Simulation summary

PdNiSn2 (P2_1/m)
functional: DFT-PBE
formation enthalpy: -0.3 eV per atom

Ta2MoC3 (I4/mmm), uniaxial strain ∥ [100]: -1%
functional: PET-OMat-S (machine-learned potential)
ΔE vs. the undeformed cell: 1.572 meV atom⁻¹
uniaxial stress (tension positive): -4.737 GPa

K3Sb2Cl9 (P321), (0001) plane strained biaxially by -3%
functional: DFT-PBEsol
V/N: 31 Å³ per atom

SrMnOF4 (Fdd2)
functional: DFT-r2SCAN
maximum local spin moment: 2.650 μB

GaAl5N3P3 (Cm), (001) plane strained biaxially by +1%
functional: DFT-r2SCAN
calculated band-gap energy: 0.8 eV

ordered ZnSe0.5Te0.5 (P3m1)
functional: PET-OMat-S+D3(BJ) (machine-learned potential)
formation enthalpy: -0.5 eV per atom

alpha-PbO2-type GeO2 (Pbcn)
functional: DFT-PBEsol
V/N: 9 Å³ per atom
experiment: GeO2 (P42/mnm): volume = 9.23 Å³/atom (diffraction)

Sn3SiGe4 (Cm), +0.5% biaxial strain in the (001) plane
functional: DFT-PBE
ΔE vs. the undeformed cell: 0.289 meV atom⁻¹
mean in-plane stress σ_∥ (positive = tensile): 0.465 GPa

PtSn2S6, 2D form
functional: WC
electron affinity (EA): 4.9 eV

high-temperature clinoenstatite (MgSiO3) (C2/c)
functional: DFT (LDA)
relative total energy (Pbcn phase taken as zero): 0.920 meV atom⁻¹

B1 ZrN
functional: AM05
remark: without LO-TO splitting
highest phonon wavenumber at q = 0 (without LO–TO splitting): 501 cm⁻¹

Ni6GaBi (Pmm2)
functional: rSCAN
density of electronic states g(E) within roughly 0.2 eV on either side of the Fermi level: 0.753 states/eV per atom

MgCd2ZnO4 (Cm)
functional: HSE06@PBE
calculated minimum direct band gap: 1.852 eV

InAuO (Cmme)
functional: DFT-r2SCAN
longest In bond length in the first coordination shell: 2.349 angstrom

Ni6PbO8 (I4/m)
functional: PBE+U
formation enthalpy: -1.0 eV per atom

ErFeB4 (Pbam)
functional: DFT-PBE
cell parameter a: 5.862 angstrom
b: 11.34 angstrom
unit-cell edge length c: 3.351 angstrom
experiment: a = 5.876, b = 11.37, c = 3.382 Å (polycrystal, powder X-ray diffraction, on the paper's own axes)

ordered HgS0.5Te0.5 (P-4m2), (001) plane strained biaxially by -1%
functional: Stillinger-Weber (force field)
ΔE vs. the undeformed cell: 0.866 meV atom⁻¹
mean in-plane stress σ_∥ (positive = tensile): -0.471 GPa

ReMoS2Se2 (Pm)
functional: PBE+D3(BJ)
ρ: 7.619 g cm⁻³
average nearest-neighbor distance: 2.426 angstrom
cell parameter a: 5.628 angstrom
b: 3.167 angstrom
unit-cell edge length c: 6.442 angstrom
lattice parameter β (conventional cell): 106.8 deg

AuSb2 (Fm-3m)
functional: DFT-PBEsol
remark: without LO-TO splitting
highest phonon wavenumber at q = 0 (without LO–TO splitting): 109 cm⁻¹

BaAg2SnS4 (I222)
functional: DFT-r2SCAN
electron effective mass: 0.31 m_0

Ni3Cu5 (P2/m), (010) plane strained biaxially by +0.75%
functional: DFT-PBE
remark: doubtful
density of electronic states g(E) within roughly 0.2 eV on either side of the Fermi level: 0.859 states/eV per atom

ordered Sn0.25Ge0.25Si0.5O2 (Pmmm), uniaxial strain ∥ [010]: +0.5%
functional: DFT-PBEsol
electron effective mass: 0.29 m_0

SiH (P-3m1), (0001) plane strained biaxially by -2%
functional: r2SCAN+D3(BJ)
electron effective mass: 0.30 m_0

beta-InSe (P63/mmc)
functional: HSE06@PBE
calculated band-gap energy: 1.0 eV
experiment: band gap = 1.28 eV

Bi2Te2S (R-3m), (0001) plane strained biaxially by -0.8%
functional: PBE+D3(BJ)
ΔE vs. the undeformed cell: 1.023 meV atom⁻¹
mean in-plane stress σ_∥ (positive = tensile): -0.621 GPa

Ga2AlN3 (P3m1)
functional: PET-MAD-S 1.6 (machine-learned potential)
lowest zone-center optical phonon frequency (negative if imaginary): 127.4 cm⁻¹

MgCd2Te3 (I-4m2)
functional: DFT-PBE
lowest zone-center optical phonon frequency (negative if imaginary): 37.69 cm⁻¹

Li2InBi (Fm-3m), under 2 GPa
functional: DFT (LDA)
polycrystalline P-wave velocity: 3.185 km s⁻¹
polycrystalline transverse sound velocity: 1.702 km s⁻¹
Debye characteristic temperature from elastic data: 209.6 K

wurtzite GaN (P6_3mc), (0001) plane strained biaxially by +2%
functional: DFT-PBEsol
strain perpendicular to the (0001) plane: -0.945 %

ordered Sr0.75Ca0.25Se (Cmmm)
functional: PET-OMAD-S+D3(BJ) (machine-learned potential)
bulk modulus B_0: 50 GPa

Ge4SiC3 (P3m1)
functional: DFT-r2SCAN
V/N: 15 Å³ per atom

Cu3PS4 (Pm)
functional: DFT-PBEsol
formation enthalpy: -0.2 eV per atom